Simulation summary

PbVO3 [P4mm]
functional: DFT-HSE06
largest spin moment on one atom: 1.010 μB

L12 Fe3Pt [Pm-3m, cubic]
functional: SevenNet-0 (machine-learned potential)
volume: 13 Å³/atom
measured: volume 14.49 Å³/atom (diffraction)

orthorhombic CaCu3Zn2 [Cmmm, orthorhombic], (010)-plane biaxial strain: -3%
functional: WC
volume: 15 Å³/atom

hexagonal ordered Ti0.5Zr0.5C [P6_3mc, hexagonal]
functional: PET-OMat-S (machine-learned potential)
bulk modulus: 149 GPa

cubic CuSe [F-43m, cubic]
functional: PET-OMat-S (machine-learned potential)
longitudinal speed of sound in a polycrystal: 3.811 km/s
transverse speed of sound in a polycrystal: 1.244 km/s
elastic Debye temperature: 153.5 K

YLuO3 [P3m1], -1% biaxial strain in the (0001) plane
functional: DFT-r2SCAN
calculated smallest direct gap: 4.832 eV

InSe, two-dimensional (2D) nanosheet, in-plane uniaxial ε = -1.2%, ⊥ shortest lattice translation
functional: PBE0@PBE
calculated band gap: 2.9 eV

tetragonal MgSn4SeTe4 [I4mm, tetragonal]
functional: PET-MAD-S 1.6 (machine-learned potential)
energy of formation: -0.4 eV/atom

rhombohedral LiFePO4 [R-3, rhombohedral], (0001) plane strained biaxially by +4.5%, remaining dimensions unchanged
functional: DFT-PBEsol
remark: not the ground state
largest spin moment on one atom: 3.426 μB
measured: unstrained LiFePO4 (olivine, Pnma): ordered moment 3.93 μB (single crystal, for Fe, 10 K, single-crystal neutron diffraction)

BaY2Zr [P-6m2], -0.5% uniaxial strain along [1-100]
functional: DFT-PBEsol
mean transverse strain: 0.144 %

trigonal K3NaCr2O8, -3% strain applied along the [0001] axis
functional: DFT-r2SCAN
calculated band gap: 3.1 eV

CuAl4 [Ccce], on the lattice of PtAl4
functional: DFT-PBEsol
mean distance to the nearest neighbour: 2.505 Å
mean distance from the Cu site to its 8 nearest neighbours: 2.519 Å